Calculated properties

## BaZnO2 (Cmcm, No. 63)
r2SCAN meta-GGA results
volume: 16 Å³ per atom
measured: BaZnO2 (P3121): volume 17.00 Å³/atom (diffraction)

## ZrIrCoAl (F-43m, No. 216)
DFT (PBEsol) results
volume: 15 Å³ per atom

## NbWHfC3 (P3m1, No. 156)
HSE06 hybrid DFT results
volume: 14 Å³ per atom

## ordered Sr1.5Ca0.5Zn (P4/mmm, No. 123)
r2SCAN+D4 results
volume: 35 Å³ per atom

## In5GaAsPSb4 (Cm, No. 8), uniaxial [100] strain of +1%
r2SCAN+rVV10 results
volume: 31 Å³ per atom

## CaMg2Ni2 (I4/mmm)
SCAN results
volume: 19 Å³ per atom

## Ca3MgO (Pm-3m, No. 221)
DFT (PBEsol) results
volume: 24 Å³ per atom

## MgLaRhSi2 (I-4m2, No. 119)
DFT-LDA results
volume: 18 Å³ per atom

## WRh4 (I4/m)
PET-OMat-S (machine-learned potential) results
volume: 14 Å³ per atom

## Al2PN (P4/mmm, No. 123)
optB88-vdW results
volume: 13 Å³ per atom

## Sr2Mg5Ga3 (Amm2, No. 38)
r2SCAN meta-GGA results
volume: 25 Å³ per atom

## Zr4InN2S (P-6m2, No. 187)
DFT (PBEsol) results
volume: 16 Å³ per atom

## L10 PtCd
HSE06 hybrid DFT results
volume: 17 Å³ per atom

## In5AlN6 (Cmmm, No. 65)
PET-OMat-S (machine-learned potential) results
volume: 12 Å³ per atom

## Fe2Co (I4/mmm, No. 139)
AM05 results
volume: 11 Å³ per atom

## Sc2SnP (R-3m, No. 166)
DFT (PBEsol) results
volume: 21 Å³ per atom

## CsScS2 (P63/mmc, No. 194)
r2SCAN meta-GGA results
volume: 26 Å³ per atom

## Be4CdTe5 (I-4m2, No. 119)
DFT (PBEsol) results
volume: 24 Å³ per atom

## delta-HfN, +1% equibiaxial strain in (111)
r2SCAN meta-GGA results
volume: 12 Å³ per atom
measured: unstrained HfN (Fm-3m): volume 11.53 Å³/atom (diffraction)

## NbWMo (P3m1, No. 156)
DFT-LDA results
volume: 16 Å³ per atom

## Ta2Ru3 (I4/mmm)
PET-OMat-S (machine-learned potential) results
volume: 16 Å³ per atom

## Hf2Nb2CN3 (P4/mmm, No. 123)
SevenNet-0 (machine-learned potential) results
volume: 11 Å³ per atom

## ordered MoS0.5Se0.5Te (Pm, No. 6)
optB88-vdW results
volume: 24 Å³ per atom

## Ga2B2P3Sb (R3m, No. 160)
r2SCAN meta-GGA results
volume: 18 Å³ per atom